First-principles data

monoclinic Ba1 Ca1 O9 P2 V1 (P2₁/c) was studied in r2SCAN+U, where its modulus of elasticity in shear equals 40 GPa and its E-modulus equals 103 GPa.
Within DFT-r2SCAN, Hf2Ni5N (P21/m) (remark: the magnetic order is undecided) is found to have a largest atomic magnetic moment of 0.79 Bohr magnetons, a J_s of 0.00 T, a magnitude of the spin polarisation P at the Fermi energy of 0.00 % and an energy advantage of parallel spin alignment over the best alternative arrangement of -1 meV per magnetic atom.
Within r2SCAN+rVV10, trigonal nickel disulphide (P-3m1) is found to have a volume per atom of 15.6 Å3/atom. When NiS2 (Pa-3) is measured, the volume is 15.24 Å³/atom (135 K, diffraction).
Within DFT-r2SCAN, hexagonal N1 Zr2 (P6₃/mmc) (spin polarization neglected) is found to have a ΔE_f of -1.30 eV/atom.
Within DFT-r2SCAN, tetragonal Si3 W1 (I4/mmm) is found to have a computed band gap of 0.00 eV.
In2VAsSe6 (P21/m) was studied in r2SCAN+rVV10, where its density equals 5.54 g cm⁻³, its E_hull (compound itself excluded from the hull) equals 31 meV per atom, its cohesive energy per atom equals 3.54 eV/atom and its N(E_F) equals 0.17 per eV per atom.
Within r2SCAN+rVV10, orthorhombic N2 O7 Ru1 (Cmcm) is found to have a volume per atom of 12.0 Å3/atom.
Within DFT-r2SCAN, rhombohedral Al2 Ga1 Mg1 N5 Zr1 (R3m) is found to have an incompressibility of 191 GPa.
Within diffusion Monte Carlo on cohesion (with LDA's fixed nodes), Cs2C2 (P-62m) is found to have a DMC atomization energy per atom of 4.03 eV/atom.
orthorhombic Al1 Cr2 N4 Ti1 (Imma) was studied in DFT-r2SCAN, where its volume per atom equals 8.9 Å3/atom.
Within DFT-r2SCAN, triclinic B2 F5 O2 Sb1 (P-1) is found to have a density of 3.33 g cm⁻³, an E_hull (compound itself excluded from the hull) of 16 meV per atom and a cohesive energy per atom of 5.13 eV/atom.
Ba3Sb2P4 (P21/c) was studied in DFT-r2SCAN, where its ΔE_f equals -0.93 eV/atom.
Within DFT-r2SCAN, tetragonal Fe2 Ni1 (I4/mmm) is found to have a magnetic moment of 2.19 μB per atom.
monoclinic O6 Sn1 Zr2 (Pc) was studied in r2SCAN+rVV10, where its magnetic moment equals 0.00 μB per atom.
orthorhombic LaCmAu₂ (Pbcm) was studied in DFT-r2SCAN, where its ΔE_f equals -0.85 eV/atom.
Within r2SCAN+U, LiFe5O8 (P4332) is found to have a density of 4.74 g cm⁻³ and an E_hull (compound itself excluded from the hull) of -16 meV per atom. As measured, LiFe5O8 (P4332) has a density of 4.752 g/cm³ (inverse spinel).
monoclinic B1 Ga1 (C2/m) was studied in DFT-r2SCAN, where its ΔE_f equals 0.16 eV/atom.
Within DFT-r2SCAN, an orthorhombic B2 Mn1 W2(041) slab (Cmmm) is found to have a vacuum work function of 4.63 eV.
Within DFT-r2SCAN, ScCoGa (P-62m) is found to have a ΔE_f of -0.45 eV/atom.
Within DFT-r2SCAN, orthorhombic C1 Fe2 Ge1 Y1 (Cmcm) is found to have a computed band gap of 0.00 eV.
Within DFT-r2SCAN, orthorhombic O5 Sn2 Ta1 Tl2 (Cmmm) is found to have a ΔE_f of -1.57 eV/atom.
GdIrSi (P213) was studied in DFT-r2SCAN, where its volume per atom equals 20.4 Å3/atom.
La5Ga2O2 (Ima2) was studied in DFT-r2SCAN (remark: the magnetic order is undecided), where its largest atomic magnetic moment equals 0.03 Bohr magnetons, its J_s equals 0.03 T and its magnitude of the spin polarisation P at the Fermi energy equals 23 %.
Within DFT-r2SCAN, monoclinic Cu1 Li1 O2 Sr1 (Cm) is found to have a computed minimum direct band gap of 1.81 eV.